DFT results

Crystal, Symmetry, System, Theory, Result, experiment
Pb4S2SeTe, R3m, "(11-20) surface, 11.0 Å film", r2SCAN0, computed band gap 2.00 eV, -
orthorhombic HfIrSi2, Pmn2_1, "(100)-oriented surface, film thickness 6.1 Å", PBE, mean distance to the nearest neighbour 2.512 Å; distance between the film's outermost nuclei 4.390 Å; shortest distance between two atoms 2.354 Å, -
BiSb3Se2Te4, -, 2D slab, r2SCAN, ionization energy 5.17 eV, -
monoclinic Hg5Se2Te3, Cm, "Cd_Hg center (site 5 of 5), 1 of 15 replaced", PBE, lattice constant a 7.956 Å; lattice constant b 4.594 Å; lattice constant c 18.95 Å; mean distance from the doped site to its 4 nearest neighbours 2.845 Å; change in volume per atom -0.092 %, -
monoclinic CoNiGeSi, P2_1, -, SevenNet-l3i5 (machine-learned potential), lowest optical phonon at the zone centre (negative if imaginary) 102.0 cm⁻¹, -
trigonal CdZnSSe, P3m1, "(11-20)-oriented surface, film thickness 4.1 Å", PBE0@PBE, ionization energy 7.24 eV, -
LiAl3, -, "(111)-oriented film, ~12 Å thick", PBEsol, work function 4.05 eV, -
wurtzite indium(III) nitride, P6_3mc, -, PBE, volume 16.1 Å³ per atom, volume = 15.39 Å³/atom (diffraction)